Calculated properties

* RuBi2Sb2I2 in Cm, No. 8: HSE06 computed VBM–CBM gap 1.03 eV
* HoTaO3 in Ima2, No. 46: r2SCAN (remark: 4f levels left out) computed VBM–CBM gap 1.89 eV
* InSnGeAs in Pmn21, No. 31: HSE06 (remark: without spin-orbit coupling) computed VBM–CBM gap 0.13 eV
* AgBiS2 in P3121, No. 152: HSE06 computed VBM–CBM gap 1.55 eV; vs experiment: AgBiS2 (alloy, Fm-3m): band gap 0.79 eV (photothermal deflection spectroscopy)
* ZrBeSi in Pnma, No. 62: r2SCAN computed VBM–CBM gap 0.00 eV
* SiP2S in Pmmn, No. 59: HSE06 computed VBM–CBM gap 0.58 eV
* Sb2Te2S in R-3m, No. 166: r2SCAN+D4 computed VBM–CBM gap 0.34 eV
* Sb3AsS6 in Pmc21, No. 26: r2SCAN+rVV10 computed VBM–CBM gap 1.04 eV
* Y3InO4Br2 in P4/mmm, No. 123: HSE06 computed VBM–CBM gap 1.91 eV
* PbDyBi3Si3O13 in P63, No. 173: HSE06 (remark: 4f levels left out) computed VBM–CBM gap 5.03 eV
* monoclinic WO3 in P21/c, No. 14, no spin: r2SCAN computed VBM–CBM gap 2.20 eV; vs experiment: WO3 (P21/c): band gap 2.7 eV (indirect)
* arsenolite (As4O6) in Fd-3m, No. 227: HSE06 computed VBM–CBM gap 5.40 eV; vs experiment: band gap 4.0 eV (senarmontite type)